Computed values

compound	symmetry	case	functional	result	observed
gamma-MnO$_{2}$	#12	-	r²SCAN+U	highest magnetic moment on any atom 2.60 μ_B; net magnetization 0.40 T; energy of the lowest non-ferromagnetic order relative to the ferromagnetic state -26 meV per magnetic atom	MnO2 (rutile, P42/mnm): ordered moment 2.34 μB (for Mn, neutron scattering)
Ca$_{3}$LiSn$_{2}$	#26	-	PBE	magnetic moment 0.00 μ_B/atom	-
HfTaCo4	F-43m	-	r2SCAN	calculated density 12.49 g cm⁻³; cohesive energy (E$_{coh}$) 5.69 eV per atom; density of states at the Fermi energy 0.80 per eV per atom	-
CrSi$_{4}$Ti$_{5}$	#83	no spin	r2SCAN	mean atomic volume 14.6 A^3/atom	-
Li$_{3}$S$_{4}$Ta	#13	-	HSE06	mean atomic volume 17.0 A^3/atom	-
TaFe2Ru	F-43m	-	r2SCAN	mean atomic volume 13.8 A^3/atom	-
ClK$_{3}$O	#221	-	HSE06	computed E$_{gap}$ 2.25 eV	-
AgFPbSe	#67	-	HSE06	computed E$_{gap}$ 1.75 eV	-
β-Al2TiO5	Cmcm	-	r2SCAN	calculated density 3.72 g cm⁻³; E$_{hull}$ (compound itself excluded from the hull) 22 meV per atom; cohesive energy (E$_{coh}$) 6.55 eV per atom	density 3.73 g/cm³ (theoretical (X-ray) density)
F$_{5}$LuTl$_{2}$	#63	-	r2SCAN	formation energy from the elements -3.13 eV per atom	-
Li5Sn	Cmcm	-	r2SCAN	formation energy from the elements -0.32 eV per atom	-
wurtzite FH$_{4}$N	-	-	HSE06	mean atomic volume 10.2 A^3/atom	volume 10.17 Å³/atom (diffraction)
Fr$_{2}$PtTe$_{2}$	#71	-	optB86b-vdW	magnetic moment 0.00 μ_B/atom	-
LiMnSb	#129	-	r²SCAN+rVV10	formation energy from the elements -0.47 eV per atom	-
LiO$_{3}$Sb	#148	-	optB86b-vdW	calculated density 5.12 g cm⁻³; E$_{hull}$ (compound itself excluded from the hull) 23 meV per atom	-
FeSbAs	Pmn21	-	r2SCAN	mean atomic volume 18.4 A^3/atom	-
LiMn$_{2}$P$_{2}$	#139	-	PBEsol	magnetic moment 0.60 μ_B/atom	-
Bi$_{2}$OSr$_{4}$	#107	-	DD-r²SCANH with spin-orbit coupling	computed E$_{gap}$ 1.22 eV	-
BaAlBO4	Cm	-	r2SCAN	magnetic moment 0.00 μ_B/atom	-
CsCdNbS4	I-4	-	r2SCAN	mean atomic volume 31.8 A^3/atom	-
BrSbSe	#62	-	HSE06	computed smallest direct band-gap energy E$_{g}$,dir 2.11 eV	-
Cl$_{4}$KLu	#13	-	r²SCAN+rVV10	formation energy from the elements -2.52 eV per atom	-
AsBaLi	#187	-	r2SCAN	calculated density 4.46 g cm⁻³; E$_{hull}$ (compound itself excluded from the hull) 44 meV per atom; cohesive energy (E$_{coh}$) 3.30 eV per atom	-
AsHMnO$_{3}$	#12	-	r²SCAN+U	mean atomic volume 13.4 A^3/atom	-